Compound & Space group & Case & observed & Method & Calculated VBM–CBM gap [eV] \\
\hline
B2 NiAl & Pm-3m & (110) surface, 16.2 Å film & bulk NiAl (CsCl structure, Pm-3m): band gap 0 eV (metallic, no gap) & WC & 0.00 \\
Al3NAs2 & I-4m2 & (100) surface, 3.8 Å film & - & PBE & 0.98 \\
BCoW & Pnma & (001) facet, 13.1 Å thick layer & - & PBEsol & 0.00 \\
TiSi & Cmmm & (010) surface, 18.8 Å film & bulk TiSi (Pnma): band gap 0 eV (metallic, no gap) & WC & 0.00 \\
cubic titanium disulfide & - & (001) facet, 9.8 Å thick layer & bulk TiS2 (1T, P-3m1): band gap 0.17 eV & HSE06 & 0.94 \\
ordered Sn$_{0.5}$Ge$_{0.5}$Se & Pmc2$_{1}$ & freestanding sheet, 2 ML & - & r2SCAN+rVV10 & 0.97 \\
orthorhombic PdSn & - & (100) facet, 12.2 Å thick layer & bulk PdSn (B31, Pnma): band gap 0 eV (a metal, no gap) & PBEsol & 0.00 \\
GaInMgN$_{4}$Sn & Pm & - & - & HSE06@PBE & 1.64 \\
t-hafnium oxide & - & - & HfO2 (monoclinic, P21/c): band gap 5.8 eV & PBE+rVV10L & 4.63 \\
bismuth phosphate (BiPO$_{4}$) & Cmcm & (001) facet, 7.2 Å thick layer & BiPO4 (P21/c): optical gap 3.8 eV (from a Tauc plot for an indirect gap, at an unstated temperature, by diffuse reflectance, on a powder) & HSE06@PBE & 5.57 \\
zinc metastannate (ZnSnO$_{3}$) & C2/m & (100) facet, 12.6 Å thick layer & bulk ZnSnO3 (R-3): band gap 3.7 eV (powder, optical absorption) & PBE & 0.57 \\
CsRbSnCl6 & F-43m & - & - & PBE0@PBE & 4.67 \\
3R-tungsten disulfide & - & freestanding sheet, 1 monolayer & WS2 (R3m): optical gap 2.0 eV (nanostructure, 1 layer, 295 K, photoluminescence) & HSE06 & 2.42 \\
rock-salt SrTe & Fm-3m & (110) surface, 7.0 Å film & bulk SrTe (Fm-3m): smallest direct gap 3.6 eV (optical spectroscopy) & HSE06@PBE & 1.73 \\
magnesium aluminate spinel & - & - & - & HSE06@PBE & 6.84 \\
ordered Hg$_{0.5}$Zn$_{0.5}$S$_{0.5}$Se$_{0.5}$ & P3m1 & (11-20) facet, 4.0 Å thick layer & - & HSEsol & 3.06 \\
In2AsBi & P4mm & sheet, 1 layer & - & r2SCAN+D3(BJ) & 0.00 \\
CoRuSi$_{2}$ & - & (001) thin film, thickness ≈ 9 Å, Pt substituted for the outermost Ru & - & MS2 & 0.00 \\
rhombohedral aluminum carbide & R-3m & (10-11) facet, 14.4 Å thick layer & bulk Al4C3 (R-3m): band gap 3.0 eV (approximate value) & HSE06 & 2.26 \\
HfMoP & P-62m & (10-10) facet, 6.0 Å thick layer & - & PBE & 0.00 \\
ordered In$_{0.5}$Al$_{0.5}$P & Pmc2$_{1}$ & - & In0.5Al0.5P (zincblende random alloy, F-43m): smallest direct gap 2.6 eV (film, low-temperature optical absorption) & HSE03 & 2.05 \\
Al$_{2}$N$_{3}$Y & Cmc2$_{1}$ & - & - & GW (G₀W₀@PBE) & 3.51 \\
β-gallium(II) sulfide & - & freestanding sheet, 1 monolayer & GaS (2H hexagonal, P63/mmc): band gap 2.7 eV (few layers, 5 layers, spectroscopic imaging ellipsometry) & PBE+D3(BJ) & 2.56 \\
Ti2CN & R-3m & (10-10) surface, 5.2 Å film & - & optB86b-vdW & 0.00 \\